Simulation summary

ZrPdBi (F-43m), neutral Zr vacancy; DFT (r2SCAN); ΔM_tot per vacancy: 0.00 μ_B
TlAg47S24 (Pm); r²SCANh; mean atomic volume: 20.6 Å³/atom
WNa5SbSe8 (Fdd2, #43); r²SCAN+rVV10; mean atomic volume: 27.6 Å³/atom
MgAl8V3O16 (P1); r²SCAN+U; G-modulus: 108 GPa; modulus of elasticity: 277 GPa
InTa25Te6Se4 (P4, #75); a learned potential, on a structure that the potential relaxed and DFT didn't; volume after relaxation with a machine-learning interatomic potential instead of DFT: 21.19 Å³/atom; MLFF formation energy E_form of the MLFF-optimised structure without DFT re-optimisation: -0.284 eV atom⁻¹; energy relative to competing phases from a machine-learning potential, on a geometry optimized with the potential but not with DFT: 43 meV per atom
Al2Ni3Mg3 (01-12) surface (R-3m, #166), non-spin-polarized; DFT (r2SCAN); surface energy: 1.47 J/m2
Hf6C5As2 (R-3m); r²SCAN+rVV10; mean atomic volume: 14.8 Å³/atom
Au3Tl4Te4 (C2/m, #12); r²SCAN+rVV10; crystallographic density Dx: 9.64 g/cm^3; E_compound − E_competing phases: 44 meV per atom; cohesive energy: 2.99 eV atom⁻¹; N(EF): 0.16 per eV per atom
Be2Ca3As2S2 (R-3m, #166); hybrid DFT (HSE06); calculated smallest direct band-gap energy Eg,dir: 2.80 eV
TaZrMgLiN4 (C2, #5); DFT (r2SCAN); net magnetization: 0.00 Bohr magnetons per atom
1T-SnSe2; QSGW; calculated energy gap: 1.66 eV; vs experiment: band gap 1.2 eV (300 K, optical absorption)
ZrSn2O6 (Pnnm); hybrid DFT (HSE06); net magnetization: 0.00 Bohr magnetons per atom